compound	symmetry	system	functional	result	measured
La1 Lu1 O6 Y2	P3m1, No. 156	-	hybrid DFT (HSE06)	computed smallest valence-to-conduction band gap at the same k-point 5.743 eV	-
zinc-blende SiGe	-	sheared by +3.6% between the [001] and [110] axes	rSCAN	computed smallest valence-to-conduction band gap at the same k-point 1.775 eV	-
chalcopyrite ZnSnAs2	I-42d	-0.5% biaxial strain in the (001) plane	HSE12s	computed smallest valence-to-conduction band gap at the same k-point 0.861 eV; strain energy per atom 0.457 meV per atom; average in-plane normal stress (+ tensile, − compressive) -0.502 GPa	unstrained ZnSnAs2 (I-42d): band gap = 0.7 eV (polycrystal, thermal gap from Arrhenius slope of high-temperature conductivity)
C4 Hf1 Sn2 Ti1	P3m1, No. 156	-3% (11-20) biaxial strain	DFT-PBEsol	computed smallest valence-to-conduction band gap at the same k-point 1.113 eV	-